Hf2O8TiZr [Pmm2] | PBEsol | energy of formation -3.4 eV/atom
Ag2Te [Cmce] | LDA (remark: doubtful: it includes the strain energy of another functional's geometry) | energy of formation 0.1 eV/atom; vs observed: Ag2Te (P21/c): formation enthalpy = -37.3 kJ/mol
CuSn4 [Ccce] | SCAN (remark: doubtful: it includes the strain energy of another functional's geometry) | energy of formation 0.1 eV/atom
HgMgSe2 [P3m1] | MACE-MPA-0 (machine-learned potential) | energy of formation -0.7 eV/atom
CoMoSi4 [Cmmm] | WC | energy of formation -0.3 eV/atom
LiBPbO4 [I-4] | r2SCAN (remark: doubtful: it includes the strain energy of another functional's geometry) | energy of formation -1.8 eV/atom
GaV3 [Cmmm] | PBE | energy of formation -0.1 eV/atom
HfO6Sr2Ti [P4/mmm] | SCAN (remark: doubtful: it includes the strain energy of another functional's geometry) | energy of formation -3.6 eV/atom
GeO8SiZr2 [Pmmm] | rSCAN (remark: doubtful: it includes the strain energy of another functional's geometry) | energy of formation -2.8 eV/atom
Al2CHf4N [P-3m1] | PET-OMat-S (machine-learned potential) | energy of formation -0.9 eV/atom
Al2Cu [P4/mmm] | AM05 | energy of formation 0.0 eV/atom; vs observed: Al2Cu (I4/mcm): formation enthalpy = -9.75 kcal/mol (298 K)
K2RbSbCl6 [Fm-3m] | r2SCAN | energy of formation -1.7 eV/atom
C3HfTa2 [Cmmm] | PBEsol | energy of formation -0.8 eV/atom
IrO6SnSr2 [P4/mmm] | PBEsol | energy of formation -1.9 eV/atom
Mg2ZnO3 [C2/m] | PBE | energy of formation -2.3 eV/atom
TaNbN2 [P-6] | PW91 (remark: doubtful: it includes the strain energy of another functional's geometry) | energy of formation -1.4 eV/atom